K3CrSe3 (P63/mcm) by DFT-PBE → V/N 31.9 A^3/atom
BP3N6 (P2_1) by DFT-r2SCAN → V/N 9.0 A^3/atom
LiSnMoF6 (Cm) by DFT-r2SCAN → V/N 14.8 A^3/atom
La4Pb5 (C2/m) by DFT-r2SCAN → V/N 33.2 A^3/atom
pyrite-type IrTe2 by r²SCAN+rVV10 → V/N 22.6 A^3/atom; vs experiment: IrTe2 (C2): volume = 23.77 Å³/atom (100 K, diffraction)
MnTiBr5 (Cm) by r²SCAN+U+rVV10 → V/N 28.0 A^3/atom
2D layered perovskite Cs3Sb2I9 by r²SCAN+rVV10 → V/N 45.1 A^3/atom; vs experiment: volume = 46.04 Å³/atom (diffraction)
half-Heusler LiAuSb by DFT-PBE → V/N 21.7 A^3/atom
Li2MnCl5 (C2/m) by r²SCAN+U+rVV10 → V/N 20.4 A^3/atom
HgGaCl4 (P-1) by PBE+D3 → V/N 27.2 A^3/atom
Mn2RhTiO6 (P1) by r²SCAN+U → V/N 10.7 A^3/atom
NbIBr3 (C2) by r²SCAN+rVV10 → V/N 31.0 A^3/atom
BaMg5Sb4 (P-3m1) by HSEsol → V/N 28.5 A^3/atom
Be5SiAs2 (I-4m2) by DFT-r2SCAN → V/N 13.8 A^3/atom
Ba2Ga3PbH3 (P3m1) by DFT-r2SCAN → V/N 20.9 A^3/atom
Ni2Si (I4/mmm) by DFT-r2SCAN → V/N 10.6 A^3/atom; vs experiment: Ni2Si (P63/mmc): volume = 10.51 Å³/atom (diffraction)